DFT results

CaGe (space group Pnma), spin-orbit: if heavy / linear response in r2SCAN / λ_ep: 0.28
CrZnO4 (space group Cmcm) / HSE06 hybrid DFT / theoretical minimum direct band gap: 3.38 eV
Ti6MnFe14Si7 (space group R-3) / r2SCAN+DMFT at 600 K with a fixed double counting / relative change in ρ at one-tenth of the assumed scattering rate: 26 % / DMFT-calculated S²/ρ in the PM phase at 600 K: 1.3 μW/(cm K²) / κ_el (DMFT, PM phase, T = 600 K): 0.8 W/m·K
Li2O2 (space group P42/mnm), element: Li / harmonic phonons in HSE06 (as a correction to r2SCAN's) / HSE06 frequency of the softest zone-centre optic mode (negative when imaginary): 136 1/cm / ω_max(Γ) (HSE06, no LO-TO splitting): 941 1/cm / minimum phonon frequency over cell-doubling q-points from HSE06 (negative values denote imaginary frequencies): 97 1/cm / largest imaginary phonon frequency (HSE06, given as negative, 0 if none): 0 1/cm / maximum phonon frequency (HSE06): 946 1/cm / average vibrational frequency calculated with the HSE06 hybrid functional: 419 1/cm [experiment: Li2O2 (P63/mmc): highest zone-centre phonon = 790 cm⁻¹ (powder, Raman)]